Simulation summary

Se (P3_121), +2% strain along the [0001] axis, no transverse cell relaxation | PBE+D3(BJ) (remark: without LO-TO splitting) | highest zone-center phonon frequency 198 cm-1; vs measured: unstrained Se (P3221): highest zone-centre phonon 237 cm⁻¹ (Raman-active A1 mode)